Computed values

Within DFT-PBEsol, ZrTiO4 (P2_1/m) is found to have a volume of 11.4 Å³ per atom. Cs2CdPbCl6 (Fm-3m) was studied in DFT-PBEsol, where its volume equals 31.6 Å³ per atom. Within PET-OMat-S (machine-learned potential), Fe2O3 (R-3c) (-3% isotropic strain within the (0001) plane) is found to have a volume of 10.3 Å³ per atom. Experimentally, unstrained Fe2O3 (R-3c) has a volume of 10.06 Å³/atom (diffraction). PbSnSeTe (P4/mmm) (-1.5% isotropic strain within the (001) plane) was studied in DFT-PBEsol, where its volume equals 29.2 Å³ per atom. Within DFT-PBE, Hf2ZrTiN4 (Cmmm) is found to have a volume of 11.2 Å³ per atom. Within DFT-PBE, TiNb2CN2 (I4mm) (+0.8% uniaxial strain along [001]) is found to have a volume of 10.7 Å³ per atom. Within DFT-PBE, Li2TaSbO6 (R3) is found to have a volume of 10.7 Å³ per atom. Within DFT-PBE, Ga4AlP5 (Cm) (+1% isotropic strain within the (001) plane) is found to have a volume of 21.1 Å³ per atom. BiGaO3 (C2/m) (uniaxially strained by -0.8% along [001]) was studied in PET-OMat-S (machine-learned potential), where its volume equals 13.8 Å³ per atom. Ge6O (P-31m) was studied in DFT-PBEsol, where its volume equals 17.0 Å³ per atom. Within DFT-PBEsol, Si2CGe (Pmm2) is found to have a volume of 15.5 Å³ per atom. Within PBE+D3(BJ), BiSb3Se3Te3 (R3m) (uniaxially strained by -1.6% along [100]) is found to have a volume of 29.1 Å³ per atom. Within DFT-PBEsol, MgZn2Te3 (P3m1) is found to have a volume of 29.7 Å³ per atom. Within rigid-ion Morse (force field), MgZn2O3 (Cmc21) (+3% biaxial strain in the (001) plane) is found to have a volume of 11.6 Å³ per atom. Within MACE-MPA-0 (machine-learned potential), NiAs-type PtSn (P63/mmc) (-2% uniaxial strain along [1-100]) is found to have a volume of 20.8 Å³ per atom. Experimentally, unstrained PtSn (P63/mmc) has a volume of 19.78 Å³/atom (diffraction). HfZrN2 (C2/m) (uniaxially strained by -3% along [001]) was studied in PET-MAD-S 1.6 (machine-learned potential), where its volume equals 11.5 Å³ per atom. Within DFT-PBEsol, Pb2SnCrS6 (Amm2) is found to have a volume of 25.4 Å³ per atom. Na2MnNiO4 (I-4m2) (-0.8% isotropic strain within the (100) plane) was studied in DFT-PBEsol, where its volume equals 9.7 Å³ per atom. MoGe (P2_13) was studied in SevenNet-0 (machine-learned potential), where its volume equals 15.7 Å³ per atom. AgIn (P-6m2) (uniaxially strained by +0.75% along [11-20]) was studied in RPBE, where its volume equals 22.5 Å³ per atom. Within DFT-PBE, In (Pm-3m) (remark: doubtful) is found to have a volume of 29.7 Å³ per atom. In experiments on In (I4/mmm), the volume is 26.14 Å³/atom (diffraction). CrVP2 (Imm2) was studied in rVV10, where its volume equals 13.1 Å³ per atom. Ba2CrMnO6 (P-3m1) (-1% isotropic strain within the (0001) plane) was studied in DFT-PBE, where its volume equals 13.6 Å³ per atom. PI3 (R-3) (uniaxially strained by -1% along [1-100]) was studied in rev-vdW-DF2, where its volume equals 36.6 Å³ per atom.